PBE predicts that AlGaP2 (P-4m2) (remark: doubtful: it includes the strain energy of another functional's geometry) has a mixing energy relative to AlP and GaP in the F-43m structure of 2.269 meV per atom.
PBEsol gives Ga2SbP (P-4m2) (remark: doubtful: it includes the strain energy of another functional's geometry) a mixing energy relative to GaSb and GaP in the F-43m structure of 63.44 meV per atom.
LDA gives In3P2Sb (P3m1) a lattice parameter along the a axis of 4.267 angstrom and a unit cell dimension c of 10.50 angstrom.
r2SCAN predicts that N_O (site 5 of 5) in MgO5Zn4 (Cm) (N doping level: 6.67%) has a lattice parameter along the a axis of 10.69 angstrom, a b lattice parameter of 3.217 angstrom, a unit cell dimension c of 7.885 angstrom, a mean distance between the dopant and its 4 nearest neighbours of 1.946 angstrom and a per-atom volume change ΔV/V_0 of 0.000 %.
PBEsol predicts that BeGeAs2 (P3m1) has an electronic density of states near the Fermi level (within about 0.2 eV) of 0.075 states/eV per atom.
LDA predicts that Ge2PbS2Se2Sn (Pm) (remark: doubtful: it includes the strain energy of another functional's geometry) has a mixing energy relative to SnPbGe2Se4 and SnPbGe2S4 in the Pm structure of -10.38 meV per atom.
PBEsol predicts that Al10MnTa (P312) has an electronic density of states near the Fermi level (within about 0.4 eV) of 0.284 states/eV per atom.
LDA predicts that an AsGa2P(100) slab (P-4m2) (17.7-Å-thick slab) has an E_vac − E_VBM of 5.22 eV.
r2SCAN gives the (101) surface of gamma-TiAl (P4/mmm) (11.5 Å film) an electronic density of states near the Fermi level (within about 0.2 eV) of 1.061 states/eV per atom.
LDA gives V_O^0 (site 3 of 4) in InNaO8W2 (P2) (supercell size: 24 atoms) a calculated width of the largest electronic gap close to E_F of 1.543 eV and a calculated energy of the lowest unoccupied state relative to the highest occupied state of 1.543 eV.
PBE+D3(BJ) gives a 2D sheet of S2Ti (P-3m1) (layer number N = 1) a ΔH_f of -1.30 eV per atom.
PBEsol predicts that Ga_Zn (site 4 of 5) in MgO6Zn5 (P3m1) (Ga doping level: 20%) has a lattice parameter along the a axis of 3.271 angstrom, a unit cell dimension c of 15.72 angstrom, a mean distance between the dopant and its 4 nearest neighbours of 1.971 angstrom and a per-atom volume change ΔV/V_0 of 2.316 %.
PBE+D3(BJ) gives a 2D sheet of 3R-S2W (R3m) (number of layers: 5) (remark: doubtful) an E_vac − E_VBM of 4.83 eV. Experiment gives S2W (R3m) an ionisation energy of 5.74 eV (film, 1 layer).
PBE0@PBE gives a (110)-oriented slab of GaN (t ≈ 11 Å, outermost Ga atoms replaced with B) an E_vac − E_VBM of 7.48 eV.
PBE gives GaInP2 (R-3m) a lattice parameter along the a axis of 3.785 angstrom, a unit cell dimension c of 18.57 angstrom, a mass per unit volume of 5.329 g/cm³, a mean distance to the closest neighbouring atom of 2.638 angstrom and a smallest interatomic separation of 2.596 angstrom.
PET-OMat-S (machine-learned potential) gives SSe3 (Im-3m) a G_VRH of 7.59 GPa, an aggregate Young's modulus Y (VRH) of 21.91 GPa and a Poisson's ratio (Voigt–Reuss–Hill average) of 0.444.
PBE predicts that NV2 (I41/amd) has an atomic volume of 10.8 Å³/atom.
PBE gives Co2NiSi6 (I4/mmm) a ΔH_f of -0.45 eV per atom.
PBE predicts that Se_Hf^0 in a sheet of Hf3Se8Ti (36-atom supercell, elemental reference states) has a formation enthalpy of 4.75 eV.
LDA predicts that Cr2MgO4 (I41/amd) has a largest single-site spin moment (m_max) of 2.925 Bohr magnetons. In experiments on it, the ordered moment is 1.63 μB (for Cr, neutron powder diffraction).
r2SCAN gives the (100) surface of GaAl4P5 (I-4) (4.4 Å film) (remark: doubtful: it includes the strain energy of another functional's geometry) a surface energy γ of 1.28 J/m^2.
LDA predicts that MoS4Zr (Cm) (remark: doubtful) has an electronic density of states near the Fermi level (within about 0.4 eV) of 0.208 states/eV per atom.
PBE predicts that BrClK4P2Pb2 (Immm) (remark: doubtful: the k-mesh, or the interpolation on it, may be too coarse) has a frequency of the highest optical mode at Γ in the computed cell of 278.3 cm⁻¹.
PBEsol predicts that Al3Ru2 (I4/mmm) has an atomic volume of 13.5 Å³/atom.
PBE gives a GeSi3W2(010) slab (Amm2) (4.6-Å-thick slab) a workfunction of 4.62 eV.
PBEsol gives a BaO2S2SrZn2(010) slab (Amm2) (7.7-Å-thick slab) a surface energy γ of 0.78 J/m^2.
PBE gives a neutral O vacancy (next to 1 Re and 1 W) in WReO6 (P4/mmm) (32-atom cell) an electronic density of states near the Fermi level (within about 0.4 eV) of 0.247 states/eV per atom.
revPBE predicts that the (11-20) surface of sudburyite (PdSb) (P63/mmc) (4.1-Å-thick slab) (remark: doubtful: it includes the strain energy of another functional's geometry) has a surface energy γ of 0.55 J/m^2.
LDA gives an AlCoCu(110) slab (F-43m) (3.9-Å-thick slab) a workfunction of 4.58 eV.
PBEsol gives Sr2ZrSnO6 (P4/mmm) a mass per unit volume of 5.806 g/cm³, a mean distance to the closest neighbouring atom of 2.212 angstrom, a lattice parameter along the a axis of 5.781 angstrom, a unit cell dimension c of 4.118 angstrom and an average distance from Sr to its 12 nearest neighbors of 2.898 angstrom.
PBE predicts that ZrTa3C4 (Pm-3m) has an electronic density of states near the Fermi level (within about 0.4 eV) of 0.297 states/eV per atom.
HSE06 gives a neutral As-on-In antisite in CuPt-ordered InGaAs2 (R3m) (28-atom cell) (remark: doubtful) a total spin magnetic moment of the cell of 0.000 Bohr magnetons.